We ran DFT (PBEsol) on Be1 Ga2 Te4 in I4̄ (-1% biaxial strain in the (001) plane) and found that its conduction-band effective mass is 0.30 m₀.

When In1 Sc1 Te3 in Cmc2₁ (-3% uniaxial strain along [100]) is calculated with r²SCAN+rVV10, the theoretical band gap Eg is 0.60 eV.

When Br4 C1 N2 S3 in Pna2₁ is calculated with r²SCAN+D3(BJ), the cell length a is 7.589 Å, the cell parameter along the b axis is 12.37 Å, the c is 10.11 Å, the density is 3.192 g/cm3, the ⟨dNN⟩ is 1.892 Å and the minimum first-shell distance around Br is 2.216 Å.

When HfZr2MoN4 in C2 is calculated with DFT (r2SCAN), the formation energy is -1.52 eV per atom.

We ran B1WC on Ca3Y2MoO9 in P-3m1 and found that its theoretical band gap Eg is 3.34 eV.

When Ge1 In1 Mn1 in P4/nmm is calculated with DFT (r2SCAN), the theoretical band gap Eg is 0.00 eV.

When As1 Cl6 Li2 Rb1 in R3̄ is calculated with DFT (PBEsol), the density is 2.397 g/cm3, the ⟨dNN⟩ is 2.572 Å, the cell length a is 6.316 Å, the c is 23.28 Å and the average distance from the As site to its 6 nearest neighbors is 2.491 Å.

We ran PET-OMat-S+D3(BJ) (machine-learned potential) on Ca4 Mg1 Te5 in R3̄m (at 3 GPa) and found that its cell volume per atom is 28.2 Å3/atom.

When AlB2-type titanium diboride in P6/mmm is calculated with DFT (PBEsol), the reflectance at 589 nm is 56.48 %, the extinction coefficient k at 589 nm is 3.445, the n at 193 nm is 1.841 and the extinction coefficient k at 193 nm is 1.960.

When Al2 Co3 Fe1 in P4/mmm is calculated with WC, the DOS within ~0.2 eV of EF is 0.380 states/eV per atom, the highest spin moment of any atom is 2.775 μB, the MAE (positive for easy axis) is 0.032 meV per atom, the MAE density (easy axis if positive) is 0.449 MJ/m³ and the orbital moment of the most magnetic element is 0.065 μB.

When Cu1 In1 O6 Si2 in R3 (+1% biaxial strain in the (0001) plane, other dimensions held) is calculated with GW (G0W0 from r²SCAN), the theoretical direct gap Eg,dir is 2.214 eV.

When Ge3 Se2 Sn1 Te2 in R3m (-2.25% uniaxial strain along [1-100], other dimensions held) is calculated with rev-vdW-DF2 (remark: doubtful: the gap is so narrow that the bands may be inverted), the mh* (harmonic average over directions) is 0.161 m₀.

We ran HISS on Ag1 Ni4 Sb1 Sn2 in I4/mmm and found that its cell volume per atom is 16.8 Å3/atom.

We ran DFT (r2SCAN) on Cs1 Se2 Ti1 in C2/c (-3% biaxial strain in the (100) plane) and found that its magnetization M is 0.25 μ_B/atom.

When C2 N2 O6 S2 in C2/c is calculated with r²SCAN+D3(BJ) (remark: doubtful), the conduction-band effective mass is 4.39 m₀.

When Al2 Ge1 Mg1 N4 in I4̄2m is calculated with PET-MAD-S 1.6 (machine-learned potential), the VRH shear modulus G is 115.0 GPa, the Young's modulus E in the Hill approximation is 285.4 GPa, the c11 is 276.7 GPa, the c12 is 127.3 GPa, the c13 is 145.7 GPa and the c33 is 259.9 GPa.

When Ga1 Si1 V2 in P6₃/mmc is calculated with hybrid DFT (HSE06) (remark: without LO-TO splitting), the highest Γ-point phonon frequency is 484 cm-1.

When Ni1 Pd2 in C2/m (at 16 GPa) is calculated with DFT (PBEsol), the cell volume per atom is 12.4 Å3/atom.

We ran DFT (PBEsol) on BeZnSeTe in Pmm2 (-2% biaxial strain in the (010) plane) (remark: doubtful) and found that its mean high-frequency relative permittivity is 7.669 and its n_avg (long-wavelength limit, mean over directions) is 2.769.

When In3 Pd4 Sn3 in P3m1 is calculated with PET-OMat-S (machine-learned potential), the c44 is 33.75 GPa and the isotropic Poisson ratio (VRH) is 0.416.

We ran hybrid DFT (HSE06) on Ruddlesden-Popper strontium orthostannate in I4/mmm and found that its theoretical direct gap Eg,dir is 4.915 eV and its mh* (harmonic average over directions) is 1.341 m₀. Measurements on Sr2SnO4 (Cmce) find an optical gap of 4.6 eV (roughly, at an unstated temperature, by optical absorption).

When C10H8 in P21/c is calculated with SevenNet-0+D3(BJ) (machine-learned potential), the formation energy is -0.09 eV per atom. In the lab, it shows a formation enthalpy of 78.53 kJ/mol (298.15 K, combustion calorimetry).

We ran HSE06+D3(BJ) on Al1 Br6 Ga1 Pb1 in R3 and found that its theoretical direct gap Eg,dir is 3.623 eV.

We ran DFT (PBEsol) on Sr3N2 in C2/m (-1.5% uniaxial strain along [100]) and found that its conduction-band effective mass is 0.23 m₀.

When Al1 V2 in Fmmm is calculated with DFT (PBEsol), the polycrystalline P-wave velocity is 7.048 km/s, the vt (polycrystal) is 3.699 km/s and the Debye temperature ΘD from the average sound velocity is 515.7 K.

When gold(III) chloride in P2₁/c is calculated with evGW@r²SCAN, the theoretical band gap Eg is 3.93 eV.

When oxygen in P4₁2₁2 (at 2 GPa) is calculated with r²SCAN+D3(BJ), the magnetization M is 1.00 μ_B/atom.

When Cu2 Mo1 Ni1 O6 in R3 is calculated with optB88-vdW, the DOS within ~0.2 eV of EF is 0.848 states/eV per atom, the spin polarization near the Fermi level is 12.34 % and the highest spin moment of any atom is 1.298 μB.

When Pb2SnS3 in Amm2 is calculated with optPBE-vdW, the theoretical band gap Eg is 0.77 eV.

We ran DFT (r2SCAN) on Hg2 S1 Se1 Sn1 Te1 in Cmcm and found that its formation energy is -0.18 eV per atom.

We ran SevenNet-0 (machine-learned potential) on Cr1 Mo1 Nb2 Ta8 in I4/mmm and found that its VRH shear modulus G is 19.14 GPa, its Young's modulus E in the Hill approximation is 55.68 GPa, its c11 is 241.5 GPa, its c12 is 202.4 GPa, its c13 is 185.0 GPa and its c33 is 230.2 GPa.

When Cd2Pb3S3Se2 in R-3m is calculated with DFT (PBEsol), the formation energy is -0.52 eV per atom.